Simulation summary

Within PET-OMat-S (machine-learned potential), Cd3AlGa2As3Se3 (Cm) is found to have a volume of 26.5 Å³ per atom.

Within r2SCAN, a Pd-for-Pt substitution (Pd_Pt) (site 1 of 4) in Ca2Pt7ZnP3 (I-4m2) (on 1 of 14 sublattice sites) is found to have a lattice constant a of 4.022 Å, a lattice constant c of 26.76 Å, a mean distance from the doped site to its 12 nearest neighbours of 2.822 Å and a change in volume per atom of -0.047 %.

SrPb3 (Pm-3m) was studied in SCAN, where its density of states within about 0.4 eV of the Fermi level equals 0.420 states/eV per atom.

A neutral Cu-on-Sn antisite in Sr2Cu4SnGe3 (P-4m2) (40-atom cell) was studied in HSE06, where its density of states within about 0.4 eV of the Fermi level equals 0.344 states/eV per atom.

ZnP2 (Pna21) was studied in LDA, where its theoretical band gap equals 1.42 eV. Experimentally, ZnP2 (P41212) has a band gap of 2.21 eV (optical spectra).

Within PBEsol+D3, Hg3ZnTe4 (11-20) (R3m) (6.8 Å thick layer) is found to have an ionization potential of 4.98 eV.

Within PBEsol, a Br-for-Se substitution (Br_Se) (site 2 of 3) in a sheet of Hf2PtSe3Te3 (on 1 of 9 sublattice sites) (remark: doubtful) is found to have a work function of 5.02 eV.

The neutral C interstitial (C_i) in Zr4N3 (I4/mmm) (35 atoms/cell) was studied in OFR2, where its density of states within about 0.4 eV of the Fermi level equals 0.412 states/eV per atom.